Calculated properties

## tetragonal Al$_4$PAs$_2$Sb (I-42m)
HSE06 hybrid DFT results
calculated smallest direct gap: 1.827 eV
hole mass (harmonic mean over directions): 0.328 m_e

## tetragonal CuHg$_2$ScSe$_4$ (I-4)
DFT-LDA results
calculated smallest direct gap: 0.555 eV

## trigonal CaZn$_5$Te$_6$ (P3m1)
r2SCAN meta-GGA results
calculated smallest direct gap: 1.634 eV

## tetragonal AgAlSnTe$_4$ (I-4)
BEEF-vdW results
calculated smallest direct gap: 0.781 eV

## trigonal AlB$_7$N$_8$ (P3m1), -1% (0001) biaxial strain
DFT (PBEsol) results
calculated smallest direct gap: 3.949 eV

## rhombohedral MgO (R3m)
HSE06 hybrid DFT results
calculated smallest direct gap: 5.231 eV
measured: MgO (magnesia, Fm-3m): band gap 7.8 eV

## rhombohedral Pb$_6$ZnS$_2$Se$_5$ (R3m)
PBE0 results
calculated smallest direct gap: 2.480 eV

## cubic GaTaO$_4$ (F-43m)
HSE06 hybrid DFT results
calculated smallest direct gap: 6.391 eV
shear modulus (Hill average): 19.71 GPa
Young's modulus (Hill average): 55.44 GPa
elastic constant C11: 114.7 GPa
elastic constant C12: 90.20 GPa
elastic constant C44: 27.14 GPa

## orthorhombic tridymite (SiO$_2$) (C222$_1$), uniaxially strained by -3% along [001]
rMGGAC results
calculated smallest direct gap: 6.792 eV
measured: unstrained SiO2 (P42/mnm): optical gap 8.75 eV (single crystal, 290 K, optical absorption threshold)

## Ba2ZrPbO6 (Fm-3m), +0.5% uniaxial strain along [111]
DFT (PBEsol) results
calculated smallest direct gap: 2.386 eV

## Pb2CdS2Se (Cm), +2% biaxial strain in the (001) plane
LC-ωPBE+SOC results
calculated smallest direct gap: 4.895 eV

## hexagonal KYO$_2$ (P6$_3$/mmc)
RS-DDH results
calculated smallest direct gap: 6.679 eV